- cubic W3Pt [Pm-3n]: MS0 density of electronic states g(E) within roughly 0.2 eV on either side of the Fermi level 0.851 states/eV per atom
- tetragonal Ti2VAu [P4/mmm]: PET-OMat-S (machine-learned potential) G_VRH 38.45 GPa, E_Hill 105.3 GPa, energy per atom referenced to the P42/mmc structure -15.96 meV atom⁻¹, Hill-averaged Poisson ratio 0.369, longitudinal sound velocity v_l (polycrystalline) 4.569 km/s, polycrystalline shear wave velocity 2.079 km/s
- tetragonal CuInSn [I-4m2]: PET-OMAD-S (machine-learned potential) average volume per atom 21 Å³ per atom
- Ge3Si2C [Cm]: r²SCAN lattice parameter a 12.28 Å, b-axis lattice constant 3.628 Å, c-axis lattice parameter 5.227 Å, density ρ 4.507 g/cc, mean distance to the closest neighbouring atom 2.139 Å, cell angle beta (conventional cell) 115.1 °
- Cd3HgSe2Te2 [Amm2]: AM05 (remark: doubtful: it includes the strain energy of another functional's geometry) formation enthalpy -0.4 eV atom⁻¹
- tetragonal K2ZnCl2Br2 [I4/mmm], on the lattice of K2CdCl2Br2: PBEsol (remark: doubtful) directional harmonic mean hole mass ⟨1/m_h*⟩⁻¹ 1.947 mₑ
- GaSb [Pa-3], +1.6% biaxial strain in the (111) plane, other dimensions held: PET-OMAD-S (machine-learned potential) energy relative to the unstrained structure 4.464 meV atom⁻¹, mean in-plane stress σ_∥ (positive = tensile) 1.640 GPa
- rhombohedral Bi2RuAlO6 [R-3m]: r²SCAN density of electronic states g(E) within roughly 0.2 eV on either side of the Fermi level 0.286 states/eV per atom, spin polarization around the Fermi energy -99.99 %, max. atomic spin moment m_s 0.787 Bohr magnetons
- Heusler Ni2CuSn: HSE06 average volume per atom 13 Å³ per atom; vs lab value: volume 13.05 Å³/atom (diffraction)
- monoclinic Zr4HfVN6 [C2/m]: vdW-DF-C09 density of electronic states g(E) within roughly 0.4 eV on either side of the Fermi level 0.386 states/eV per atom
- rhombohedral Pb3SnBeTe5 [R3m]: MACE-MPA-0 (machine-learned potential) average volume per atom 33 Å³ per atom
- hexagonal Ba2PdNiSb2 [P-6m2]: MACE-MPA-0 (machine-learned potential) G_VRH 21.00 GPa, E_Hill 55.10 GPa, stiffness matrix element C11 95.41 GPa, stiffness matrix element C12 58.44 GPa, stiffness matrix element C13 25.55 GPa, stiffness matrix element C33 58.70 GPa